DFT results

crystal, space group, system, method, remark, result, experiment
Pt5Al3, Pbam, "+2.4% biaxial strain in the (001) plane, other dimensions held", GGA-PBE, -, mean density of states in a window of roughly ±0.4 eV centred on EF 0.280 states/eV per atom, -
orthorhombic F₇Li₄Ni, Pmn2₁, -, PBE+U, -, largest local magnetic moment (spin contribution) 2.360 μB, -
hexagonal AgLaLi, P6̄m2, -, PET-OMat-S (machine-learned potential), -, average volume per atom 25 A^3/atom, -
orthorhombic Ti₂W₃, Fmmm, -0.75% (010) biaxial strain, GGA-PBE, -, average volume per atom 16 A^3/atom, -
orthorhombic CHf₄N₃, Cmmm, -, PET-MAD-S 1.6 (machine-learned potential), -, average volume per atom 12 A^3/atom, -
monoclinic Cl₄FeNi, C2/m, -, rev-vdW-DF2, -, formation energy -0.8 eV/atom, -
cubic Te, Pm3̄m, Pm-3m starting model, PBE+D3(BJ), -, lattice constant a 3.143 Å; density 6.824 g/cm3; mean nearest-neighbour distance 3.143 Å; min. NN distance for Te 3.143 Å, "Te (rhombohedral, P3121): density = 6.232 g/cm³"
K2LiVS4, Fddd, -1% biaxial strain in the (001) plane, GGA-PBEsol, -, lattice constant a 5.706 Å; b lattice parameter 12.46 Å; lattice parameter c 22.10 Å; density 2.234 g/cm3; mean nearest-neighbour distance 2.451 Å; shortest V–neighbor distance in the first coordination shell 2.147 Å, -
HfZr2Ti3N6, P3m1, -0.5% biaxial strain in the (11-20) plane, GGA-PBE, -, mean density of states in a window of roughly ±0.4 eV centred on EF 0.379 states/eV per atom; E(ε) − E(0) 0.948 meV atom⁻¹; ⟨σ∥⟩ (tension positive) -2.638 GPa, -
ScGaO3, R32, -, r²SCAN+rVV10, doubtful: it includes the strain energy of another functional's geometry, formation energy -3.0 eV/atom, -
HfZrC2, R-3m, +1.12% shear strain between [1-100] and [11-20], GGA-PBE, -, mean density of states in a window of roughly ±0.2 eV centred on EF 0.147 states/eV per atom; E(ε) − E(0) 0.882 meV atom⁻¹; shear stress τ 1.953 GPa, -
orthorhombic Cr₃N₆Nb₂W, Cmmm, in the Ti₃Nb₂WN₆ lattice, GGA-PBEsol, -, mean density of states in a window of roughly ±0.4 eV centred on EF 0.534 states/eV per atom; spin polarization ratio near the Fermi energy 7.18 %; largest local magnetic moment (spin contribution) 2.241 μB, -
orthorhombic BaO₆SnSrTi, Pmmm, -, GGA-PBEsol, -, formation energy -2.8 eV/atom, -
cubic O₆Pb₂SnTi, Fm3̄m, -, r2SCAN meta-GGA, -, hole effective mass mh* harmonically averaged over directions 0.572 m0, -
hexagonal AsCrNi, P6̄2m, under +2.25% shear between [112̄0] and [11̄00], revPBE, -, magnetic moment per atom 1.0 μB/atom, "AsCrNi (P-62m): net moment = 0.37 μB/atom (at 4.2 K, from magnetisation, by an Arrott plot, on a polycrystal)"
ScGaN2, C2/m, -, PET-OMAD-S (machine-learned potential), -, formation energy -1.1 eV/atom, -
orthorhombic CaFeO₈V₃, Cmc2₁, -, r2SCAN meta-GGA, -, "calculated Eg sampled on the k-grid (possibly larger than the full-zone gap, set to 0 when less than 0.1 eV) 0.00 eV", -
monoclinic Si, C2/m, -0.8% (001) biaxial strain, GGA-PBEsol, -, lowest zone-center optical phonon frequency (negative if imaginary) 67.07 cm⁻¹, -
monoclinic Co₂IrRu, C2/m, -0.8% uniaxial strain parallel to [010], DFT-LDA, -, magnetic moment per atom 0.6 μB/atom, -
NaInSe2, R-3m, -, MACE-MPA-0 (machine-learned potential), -, average volume per atom 25 A^3/atom, volume = 23.79 Å³/atom (diffraction)
rhombohedral Li₂MoO₆Zr, R3, -, PET-OMat-S (machine-learned potential), -, lowest zone-center optical phonon frequency (negative if imaginary) 145.3 cm⁻¹, -
rhombohedral As₇Ga₃In₄, R3m, "R3m ordered phase, 43% dissimilar pairs", GGA-PBE, -, density 5.210 g/cm3; mean nearest-neighbour distance 2.559 Å; lattice constant a 4.249 Å; lattice parameter c 72.95 Å, -
trigonal LuO₃Y, P3m1, +1% (0001) biaxial strain, GW (G0W0@PBE), doubtful: the result may have an error that comes from the set-up or the analysis, calculated energy band gap 4.5 eV, -
alpha-cristobalite O₂Si, P4₁2₁2, -, SevenNet-0 (machine-learned potential), -, average volume per atom 15 A^3/atom, "volume = 14.27 Å³/atom (296 K, diffraction)"